crystal	symmetry	expt.	method	remark	result
TiCo3Al2	Pmma	-	MACE-MPA-0 (machine-learned potential)	-	GH 91.49 GPa; E_VRH 235.5 GPa
B₆P₅N	Cm, monoclinic	-	PBEsol	-	GH 176.8 GPa; E_VRH 403.5 GPa; Poisson's ratio (Voigt–Reuss–Hill average) 0.141; estimated Vickers hardness (empirical correlation) 26.69 GPa
PdIrGe	Pm, monoclinic	-	PET-OMat-S (machine-learned potential)	-	GH 42.73 GPa; E_VRH 118.8 GPa; frequency of the highest optical mode at Γ in the computed cell 267.2 cm⁻¹; Poisson's ratio (Voigt–Reuss–Hill average) 0.390; longitudinal sound velocity vl (polycrystalline) 4.216 km/s; speed of sound (shear waves, polycrystal) 1.790 km/s
PdPtTe₂	P2₁/m, monoclinic	-	PET-OMat-S (machine-learned potential)	-	GH 16.29 GPa; E_VRH 43.74 GPa
V2RuFe	P4/mmm	-	SevenNet-l3i5 (machine-learned potential)	-	GH 52.56 GPa; E_VRH 148.2 GPa; c11 362.3 GPa; c12 207.9 GPa; c13 237.8 GPa; c33 386.6 GPa
Ti₃Co₂NiSi₃	Amm2, orthorhombic	-	PET-OMat-S (machine-learned potential)	-	GH 88.99 GPa; E_VRH 228.1 GPa
ordered Zr₂Ta₀.₅Nb₀.₅WC₄	P1̄, triclinic	-	SevenNet-l3i5 (machine-learned potential)	-	GH 147.5 GPa; E_VRH 376.4 GPa; frequency of the highest optical mode at Γ in the computed cell 668.2 cm⁻¹; E_mix (ref. Zr₂NbWC₄ and Zr₂TaWC₄, both C2/m) -0.471 meV atom⁻¹; Poisson's ratio (Voigt–Reuss–Hill average) 0.276; longitudinal sound velocity vl (polycrystalline) 7.053 km/s
Sc4AlN5	C2/m	-	SevenNet-0+D3(BJ) (machine-learned potential)	-	GH 118.0 GPa; E_VRH 302.4 GPa; Poisson's ratio (Voigt–Reuss–Hill average) 0.281; longitudinal sound velocity vl (polycrystalline) 9.457 km/s; speed of sound (shear waves, polycrystal) 5.220 km/s; Debye characteristic temperature from elastic data 788.0 K
ordered Sc₀.₈In₀.₂N	I4/m, tetragonal	-	PET-OMAD-S (machine-learned potential)	-	GH 134.4 GPa; E_VRH 328.4 GPa; c11 366.0 GPa; c12 111.8 GPa; c13 113.1 GPa; c33 362.2 GPa
Ni₃Pt₅GeSi₃	Pm, monoclinic	-	PET-OMat-S (machine-learned potential)	-	GH 31.91 GPa; E_VRH 90.04 GPa; frequency of the highest optical mode at Γ in the computed cell 446.4 cm⁻¹; Poisson's ratio (Voigt–Reuss–Hill average) 0.411; longitudinal sound velocity vl (polycrystalline) 4.075 km/s; speed of sound (shear waves, polycrystal) 1.584 km/s
Fe2CoAl	P4/mmm	-	MACE-MPA-0 (machine-learned potential)	doubtful: it relaxed to a cell whose proportions differ from the given one's by over 8%	GH 67.59 GPa; E_VRH 176.2 GPa; c11 208.5 GPa; c12 134.1 GPa; c13 136.6 GPa; c33 148.3 GPa
ordered Ge₀.₇Sn₀.₁Si₀.₂	Imm2, orthorhombic	-	GFN1-xTB (tight binding)	-	GH 34.23 GPa; E_VRH 88.55 GPa; frequency of the highest optical mode at Γ in the computed cell 328.3 cm⁻¹; E_mix (ref. Ge₇Si₃ and Ge₇Sn₃, both Cm) 11.75 meV atom⁻¹; Poisson's ratio (Voigt–Reuss–Hill average) 0.294; estimated Vickers hardness (empirical correlation) 5.168 GPa
HfZrN₂O	Cm, monoclinic	-	MACE-MPA-0+D3(BJ) (machine-learned potential)	-	GH 79.45 GPa; E_VRH 211.0 GPa; frequency of the highest optical mode at Γ in the computed cell 739.9 cm⁻¹; E_mix (ref. Hf₂N₂O and Zr₂N₂O, both Cm) -1.39 meV atom⁻¹; Poisson's ratio (Voigt–Reuss–Hill average) 0.328; longitudinal sound velocity vl (polycrystalline) 5.969 km/s
In6SbAs4P	Cm	-	SevenNet-0 (machine-learned potential)	-	GH 15.40 GPa; E_VRH 41.05 GPa; Poisson's ratio (Voigt–Reuss–Hill average) 0.333; estimated Vickers hardness (empirical correlation) 2.325 GPa; longitudinal sound velocity vl (polycrystalline) 3.423 km/s; speed of sound (shear waves, polycrystal) 1.712 km/s
SrBi₂O₆	P3̄1m, trigonal	-	r2SCAN+rVV10	-	GH 38.74 GPa; E_VRH 101.1 GPa; c11 186.7 GPa; c12 99.67 GPa; c13 52.66 GPa; c33 85.02 GPa
ordered YIn₀.₅Al₀.₅O₃	R3, rhombohedral	-	MACE-MPA-0 (machine-learned potential)	-	GH 66.81 GPa; E_VRH 175.7 GPa; c11 276.2 GPa; c12 139.0 GPa; c13 94.88 GPa; c33 231.7 GPa
SeS₅	P1, triclinic	-	MACE-MPA-0+D3(BJ) (machine-learned potential)	doubtful: it relaxed to a cell whose proportions differ from the given one's by over 8%	GH 4.11 GPa; E_VRH 11.07 GPa; enthalpy of mixing ΔH_mix with respect to pure P3121 selenium and P3121 sulfur 16.44 meV atom⁻¹; Poisson's ratio (Voigt–Reuss–Hill average) 0.346; longitudinal sound velocity vl (polycrystalline) 2.683 km/s; speed of sound (shear waves, polycrystal) 1.302 km/s
TaNbTe8	P422	-	RPBE	-	GH 19.35 GPa; E_VRH 47.18 GPa; frequency of the highest optical mode at Γ in the computed cell 205.8 cm⁻¹; Poisson's ratio (Voigt–Reuss–Hill average) 0.219; longitudinal sound velocity vl (polycrystalline) 2.816 km/s; speed of sound (shear waves, polycrystal) 1.689 km/s
LiAg2Cd	P4/mmm	-	PET-MAD-S 1.6 (machine-learned potential)	-	GH 19.40 GPa; E_VRH 52.68 GPa; c11 66.18 GPa; c12 58.40 GPa; c13 57.47 GPa; c33 80.18 GPa
TiVGeSi3	C222	-	PET-OMat-S (machine-learned potential)	-	GH 111.9 GPa; E_VRH 268.7 GPa
Hf₄Ni₄AlSn	P4/m, tetragonal	-	MACE-MPA-0 (machine-learned potential)	-	GH 56.71 GPa; E_VRH 150.1 GPa; frequency of the highest optical mode at Γ in the computed cell 247.5 cm⁻¹
Pb₆SSe₅	P2/m, monoclinic	-	PBE	-	GH 27.60 GPa; E_VRH 69.38 GPa; Poisson's ratio (Voigt–Reuss–Hill average) 0.257
Ni₃PtGe₂Si₂	Pm, monoclinic	-	PET-OMat-S (machine-learned potential)	-	GH 55.27 GPa; E_VRH 147.2 GPa; frequency of the highest optical mode at Γ in the computed cell 392.4 cm⁻¹; E_mix (ref. Ni₂GeSi and Pt₂GeSi, both P21/m) 3.404 meV atom⁻¹
MgZnSnO₄	Imma, orthorhombic	-	MACE-MPA-0 (machine-learned potential)	-	GH 58.75 GPa; E_VRH 156.0 GPa; frequency of the highest optical mode at Γ in the computed cell 649.9 cm⁻¹; Poisson's ratio (Voigt–Reuss–Hill average) 0.328; longitudinal sound velocity vl (polycrystalline) 6.469 km/s; speed of sound (shear waves, polycrystal) 3.275 km/s
In2AlGaP3As	Cm	-	r2SCAN	-	GH 40.84 GPa; E_VRH 103.6 GPa; E_mix (ref. In₂Ga₂P₃As and In₂Al₂P₃As, both Cmm2) 0.988 meV atom⁻¹; Poisson's ratio (Voigt–Reuss–Hill average) 0.268; estimated Vickers hardness (empirical correlation) 6.166 GPa; longitudinal sound velocity vl (polycrystalline) 5.442 km/s
ordered In₀.₅Al₀.₅Sb₀.₅P₀.₅	Cm, monoclinic	-	PET-OMat-S+D3(BJ) (machine-learned potential)	-	GH 29.65 GPa; E_VRH 76.17 GPa; frequency of the highest optical mode at Γ in the computed cell 409.2 cm⁻¹; E_mix (ref. InAlSb₂ and InAlP₂, both R3m) 15.65 meV atom⁻¹
NiZnSe₂	R3̄m, rhombohedral	-	MACE-MPA-0 (machine-learned potential)	-	GH 31.99 GPa; E_VRH 85.21 GPa; c11 130.6 GPa; c12 59.48 GPa; c13 64.74 GPa; c33 121.5 GPa
Nb	Im-3m	shear modulus 38 GPa (annealed), Young's modulus 103 GPa, C11 246.5 GPa (bcc, single crystal, 300 K, adiabatic), C12 134 GPa (single crystal, 298 K, adiabatic), C44 28.7 GPa (bcc, single crystal, adiabatic)	PET-OMAD-S (machine-learned potential)	-	GH 22.19 GPa; E_VRH 63.39 GPa; c11 196.3 GPa; c12 123.0 GPa; c44 15.66 GPa
ordered Sc₀.₄In₀.₂Al₀.₄N	R3̄m, rhombohedral	-	PET-OMat-S (machine-learned potential)	-	GH 120.6 GPa; E_VRH 301.2 GPa; c11 388.0 GPa; c12 134.4 GPa; c13 78.33 GPa; c33 439.1 GPa
MgGeO₃	C2/m, monoclinic	-	SevenNet-0 (machine-learned potential)	-	GH 63.66 GPa; E_VRH 160.9 GPa
Cd₂ZnTe₃	Cmc2₁, orthorhombic	-	bond-order (force field)	-	GH 19.72 GPa; E_VRH 51.28 GPa; Poisson's ratio (Voigt–Reuss–Hill average) 0.300; longitudinal sound velocity vl (polycrystalline) 3.429 km/s; speed of sound (shear waves, polycrystal) 1.831 km/s; Debye characteristic temperature from elastic data 192.5 K
zinc-blende CuCl	-	shear modulus 8.9 GPa, Young's modulus 24.8 GPa, C11 45.4 GPa (sphalerite), C12 36.2 GPa (sphalerite, 300 K), C44 13.6 GPa (single crystal, 300 K), Poisson's ratio 0.396 (zincblende, Hill average from single-crystal stiffnesses, ultrasonic pulse)	PBEsol	-	GH 10.16 GPa; E_VRH 28.92 GPa; c11 70.00 GPa; c12 58.64 GPa; c44 15.00 GPa; Poisson's ratio (Voigt–Reuss–Hill average) 0.423